First-principles data

Calculations on LiZnGe (P6_3/mmc, #194) with PET-OMAD-S (machine-learned potential) yield a min. optical phonon freq. at Γ (imag. as negative) of -52.68 1/cm. Calculations on C7H8S (P21) (+3.6% biaxial strain in the (010) plane, other dimensions held) with LDA yield a directional harmonic mean hole mass ⟨1/mh*⟩⁻¹ of 5.371 m₀. With LDA, we obtain for Mg3IrO6 (R-3, #148) (-1% biaxial strain in the (0001) plane) a N(E) within ~0.4 eV of EF of 0.610 states/eV per atom. Calculations on cubic perovskite TlNiF3 (+2% biaxial strain in the (110) plane) with GGA-PBEsol yield a mean atomic volume of 13.6 Å³/atom. Calculations on Au4CdHgBr8 (Amm2, #38) with r²SCAN (remark: doubtful: two programs disagree under PBEsol) yield an absorption edge at α = 10 μm⁻¹ of 3.651 eV. With GGA-PBEsol, we obtain for KS (P63/mmc) (started as wurtzite) a N(E) within ~0.2 eV of EF of 3.239 states/eV per atom, an average Fermi velocity of 0.742 10⁵ m/s and a ΔE relative to P-62m of 768.0 meV/atom. With rev-vdW-DF2, we obtain for SnMo3S7Te (P3m1) a mean atomic volume of 19.7 Å³/atom. With HSE06+D3(BJ), we obtain for ordered Hf0.2Ti0.8S2 (P-3m1, #164) (+3% biaxial strain in the (0001) plane, other dimensions held) a calculated electronic band gap of 0.98 eV. With PBEsol+D3(BJ), we obtain for Ga3AlPAs3 (Pmm2, #25) a mean atomic volume of 21.8 Å³/atom. With PBEsol+D3, we obtain for ordered Cd0.75Zn0.25Te (P-43m, #215) a conduction-band effective mass of 0.06 m₀. Calculations on Cs3Tl2GaO6 (C2/m, #12) with HSE06 yield a d_min(Cs–first shell) of 2.938 Å and a maximum first-shell bond length around cesium of 3.435 Å. With r2SCAN+rVV10, we obtain for C12H28NiP2Se4 (P2_1/c, #14) (at 3 GPa) a conduction-band effective mass of 2.30 m₀. With r2SCAN+D3(BJ), we obtain for gamma-glycine (C2H5NO2) (P31) a mean atomic volume of 7.5 Å³/atom. In experiments on C2H5NO2 (P31), the volume is 7.78 Å³/atom (153 K, diffraction). Calculations on Mn3Fe2Co2 (Fmmm, #69) with r²SCAN yield a N(E) within ~0.2 eV of EF of 0.625 states/eV per atom, a spin polarization near the Fermi level of -52.42 % and a highest spin magnetic moment among all atomic sites of 3.672 μB. With EAM (force field), we obtain for Co2Pd3Ni3 (Pm, #6) a bulk modulus of 161 GPa. Calculations on VCo6Ge (P4/mmm, #123) (-1% biaxial strain in the (001) plane) with TASK (remark: doubtful) yield a N(E) within ~0.2 eV of EF of 1.077 states/eV per atom, a spin polarization near the Fermi level of -66.72 % and a highest spin magnetic moment among all atomic sites of 1.703 μB. With LDA, we obtain for SrPbSn2O6 (I-42m) (+3% biaxial strain in the (100) plane, other dimensions held) a calculated electronic band gap of 1.03 eV. With BLYP, we obtain for NiAgCu2In2 (P3m1) a N(E) within ~0.2 eV of EF of 0.322 states/eV per atom. Calculations on Ba2AuO2Br (R-3m, #166) with GGA-PBEsol yield a min. optical phonon freq. at Γ (imag. as negative) of 41.75 1/cm. Calculations on InBN2 (R3m, #160) with GGA-PBEsol yield a calculated electronic band gap of 0.82 eV. Calculations on Mg4ZrNbFe2Rh8 (I4/mmm, #139) with PET-OMat-S (machine-learned potential) yield a mean atomic volume of 15.1 Å³/atom. Calculations on Ti3Co2Si3 (Cmcm) (-2.4% uniaxial strain along [010]) with GGA-PBEsol yield a mean atomic volume of 13.1 Å³/atom. With r²SCAN, we obtain for Cs2RbCrF6 (Fm-3m) a net magnetic moment μ of 0.30 Bohr magnetons per atom. With r2SCAN+rVV10, we obtain for IrPt2PdSi4 (Pm) (+1% biaxial strain in the (010) plane) a calculated electronic band gap of 0.00 eV.